Calculated properties

Q: What does PET-OMAD-S+D3(BJ) (machine-learned potential) give for ILaLiN in R3m (remark: without LO-TO splitting)?
A: The highest zone-center phonon is 587 cm⁻¹.

Q: What does PET-OMAD-S (machine-learned potential) give for Au<sub>8</sub>TaZr in Cmmm (remark: without LO-TO splitting)?
A: The highest zone-center phonon is 207 cm⁻¹.

Q: What does MEAM (force field) give for Fe<sub>3</sub>Mn<sub>2</sub> in Fmmm (remark: without LO-TO splitting)?
A: The highest zone-center phonon is 265 cm⁻¹.

Task: estimate the PET-MAD-S 1.6 (machine-learned potential) result for As<sub>3</sub>Cu<sub>2</sub>Mg<sub>2</sub>PY<sub>2</sub> in Cm (remark: without LO-TO splitting).
Answer: highest zone-center phonon 340 cm⁻¹

Q: What does PET-OMAD-S (machine-learned potential) give for C<sub>3</sub>N<sub>2</sub>Nb<sub>6</sub> in C2/m (remark: without LO-TO splitting)?
A: The highest zone-center phonon is 679 cm⁻¹.

Task: estimate the MACE-MPA-0 (machine-learned potential) result for D022 VAl3 in I4/mmm (remark: without LO-TO splitting).
Answer: highest zone-center phonon 330 cm⁻¹

Q: What does DFT-r2SCAN give for MgScCuSn in F-43m (on the lattice of MgScPdSn) (remark: without LO-TO splitting)?
A: The highest zone-center phonon is 224 cm⁻¹.

Q: What does DFT (LDA) give for AgCNb<sub>2</sub> in R-3m (remark: without LO-TO splitting)?
A: The highest zone-center phonon is 689 cm⁻¹.

Q: What does vdW-DF-cx give for AcAgOTe in P4/nmm (remark: without LO-TO splitting)?
A: The highest zone-center phonon is 389 cm⁻¹.

Experimentally, TiO2 (rutile, P42/mnm) has a highest zone-centre phonon of 826 cm⁻¹ (single crystal, B2g mode).
Task: estimate the DFT (LDA) result for fluorite TiO2 in Fm-3m (remark: without LO-TO splitting).
Answer: highest zone-center phonon 601 cm⁻¹

Task: estimate the DFT-PBEsol result for Ag<sub>2</sub>BaBr<sub>8</sub> in I422 (+2% uniaxial strain along [110]) (remark: without LO-TO splitting).
Answer: highest zone-center phonon 215 cm⁻¹

Task: estimate the PET-OMat-S (machine-learned potential) result for Cu<sub>2</sub>S<sub>3</sub>SiTeZn in Cm (remark: without LO-TO splitting).
Answer: highest zone-center phonon 458 cm⁻¹

Task: estimate the r2SCAN+D3(BJ) result for HS<sub>2</sub>Sb in C2/m (+1.6% biaxial strain in the (010) plane) (remark: without LO-TO splitting).
Answer: highest zone-center phonon 2608 cm⁻¹

Q: What does DFT-PBEsol give for In3Ga2P2As3 in C2 (on the lattice of In3Ga2P2Sb3) (remark: without LO-TO splitting)?
A: The highest zone-center phonon is 281 cm⁻¹.

Task: estimate the PET-OMAD-S (machine-learned potential) result for As<sub>4</sub>Ba<sub>3</sub>P<sub>2</sub>Sr<sub>3</sub> in P-62m (remark: without LO-TO splitting).
Answer: highest zone-center phonon 350 cm⁻¹

Q: What does SevenNet-l3i5 (machine-learned potential) give for IrCoNi2Si2 in P4mm (remark: without LO-TO splitting)?
A: The highest zone-center phonon is 491 cm⁻¹.

Task: estimate the DFT-r2SCAN result for MoNi<sub>2</sub> in P6/mmm (remark: without LO-TO splitting).
Answer: highest zone-center phonon 312 cm⁻¹

Task: estimate the DFT-r2SCAN result for CsGaHP in P3m1 (remark: without LO-TO splitting).
Answer: highest zone-center phonon 1673 cm⁻¹

Task: estimate the PET-OMat-S (machine-learned potential) result for CdSi<sub>2</sub>SrZn<sub>2</sub> in P-3m1 (remark: without LO-TO splitting).
Answer: highest zone-center phonon 275 cm⁻¹

Q: What does DFT-r2SCAN give for K<sub>2</sub>Na<sub>2</sub>O<sub>4</sub>Si in C2/m (remark: without LO-TO splitting)?
A: The highest zone-center phonon is 684 cm⁻¹.

Q: What does DFT-PBEsol give for AgAlSe2 in P-4m2 (remark: without LO-TO splitting)?
A: The highest zone-center phonon is 385 cm⁻¹.

Task: estimate the PET-MAD-S 1.6+D3(BJ) (machine-learned potential) result for C<sub>4</sub>F<sub>12</sub>P<sub>2</sub> in P-1 (at 1 GPa) (remark: without LO-TO splitting).
Answer: highest zone-center phonon 1179 cm⁻¹

Q: What does DFT-PBEsol give for Ba<sub>2</sub>BrSb in P4/mmm (remark: without LO-TO splitting)?
A: The highest zone-center phonon is 113 cm⁻¹.

Task: estimate the PET-MAD-S 1.6 (machine-learned potential) result for Ca<sub>2</sub>GePSn<sub>2</sub> in P4mm (remark: without LO-TO splitting).
Answer: highest zone-center phonon 334 cm⁻¹

Task: estimate the DFT-HSE06 result for CuNi3In4 in Im-3m (remark: without LO-TO splitting).
Answer: highest zone-center phonon 196 cm⁻¹

Task: estimate the PET-OMAD-S (machine-learned potential) result for Mg<sub>5</sub>Y<sub>3</sub> in I4/mmm (remark: without LO-TO splitting).
Answer: highest zone-center phonon 231 cm⁻¹

Q: What does DFT-r2SCAN give for FeGaMnNi in F-43m (at 10 GPa) (remark: without LO-TO splitting)?
A: The highest zone-center phonon is 294 cm⁻¹.

Task: estimate the DFT-PBEsol result for MgTi2O4 in Fd-3m (remark: without LO-TO splitting).
Answer: highest zone-center phonon 645 cm⁻¹

Q: What does r2SCAN+rVV10 give for Cu<sub>3</sub>O<sub>4</sub>Zn in Pmm2 (remark: without LO-TO splitting)?
A: The highest zone-center phonon is 554 cm⁻¹.

In experiments on OZn (P63mc), the highest zone-centre phonon is 552 cm⁻¹ (the silent B1 mode, at 10 K, by inelastic neutron scattering, on a single crystal).
Task: estimate the DFT-HSE06 result for OZn (-2% biaxial strain in the (10-10) plane) (remark: without LO-TO splitting).
Answer: highest zone-center phonon 557 cm⁻¹

Q: What does DFT-HSE06 give for CsFeF6 in R-3m (on the lattice of CsOsF6) (remark: without LO-TO splitting)?
A: The highest zone-center phonon is 683 cm⁻¹.

Task: estimate the PET-OMat-S (machine-learned potential) result for MoP<sub>2</sub> in C2/m (-1.5% biaxial strain in the (001) plane) (remark: without LO-TO splitting).
Answer: highest zone-center phonon 468 cm⁻¹